DFT results

LDA run on GeSb2S4 (space group R3m) finished: V/N = 21.5 Å^3/atom
PET-OMAD-S (machine-learned potential) run on Cd2TiSnO6 (space group R3), -2% biaxial strain in the (0001) plane finished: V/N = 12.2 Å^3/atom
r2SCAN run on rock-salt SnAs (space group Fm-3m) finished: V/N = 23.7 Å^3/atom
PET-MAD-S 1.6 (machine-learned potential) run on wurtzite ZnSe (space group P63mc) finished: V/N = 22.8 Å^3/atom [measured: volume = 22.39 Å³/atom (diffraction)]
PBEsol run on HfZrSi2O8 (space group I-4m2), -2% biaxial strain in the (110) plane finished: V/N = 10.6 Å^3/atom
WC run on 2H-GaSb, at 2 GPa finished: V/N = 27.6 Å^3/atom
GFN1-xTB (tight binding) run on SnGe (space group Cm), +0.5% biaxial strain in the (001) plane finished: V/N = 20.7 Å^3/atom
LDA run on Rb2PbPBr (space group Cmmm) finished: V/N = 34.8 Å^3/atom
PBEsol run on Mg2Zn3O5 (space group Imm2), +2% uniaxial strain along [100] finished: V/N = 11.9 Å^3/atom
PBEsol run on RuIr (space group P-6m2), -3% biaxial strain in the (0001) plane finished: V/N = 13.1 Å^3/atom
PBEsol run on B20 CoGe (space group P213) finished: V/N = 12.0 Å^3/atom
PBEsol run on Fe2CoPd (space group P4/mmm) finished: V/N = 12.2 Å^3/atom
PET-MAD-S 1.6 (machine-learned potential) run on Pb2STe (space group R-3m) finished: V/N = 30.8 Å^3/atom
PBE run on CaHfPd4P4 (space group C2/m), -1% uniaxial strain along [010] finished: V/N = 16.9 Å^3/atom
r2SCAN run on TaNb2N3 (space group Cm), -1.6% biaxial strain in the (001) plane finished: V/N = 10.6 Å^3/atom
PBE run on rock-salt ZrN (space group Fm-3m) finished: V/N = 12.1 Å^3/atom [measured: volume = 11.99 Å³/atom (diffraction)]